First-principles data

| Compound | Symmetry | System | Functional | Volume per atom [Å3/atom] | measured |
|---|---|---|---|---|---|
| monoclinic Sn2O3 | C2/m | +1% biaxial strain in the (001) plane | HSE06+D3(BJ) | 15.4 | - |
| In3GaP4 | P3m1 | - | HISS+SOC | 23.9 | - |
| Cu3Al | R-3m | - | HSE12s | 13.0 | - |
| tetragonal Pt2NbCd | P4/mmm | - | HSE06 hybrid DFT | 16.5 | - |
| tetragonal MgRbSb | P4/nmm | - | GGA-PBEsol | 33.2 | - |
| trigonal Rb2FrH3 | P-3m1 | - | PET-MAD-S 1.6 (machine-learned potential) | 29.5 | - |
| PbTe | P63/mmc | -1.6% uniaxial strain along [11-20] | GAM | 39.0 | unstrained PbTe (Fm-3m): volume = 33.73 Å³/atom (diffraction) |
| cubic NbAlO4 | F-43m | - | r2SCAN-L | 23.6 | - |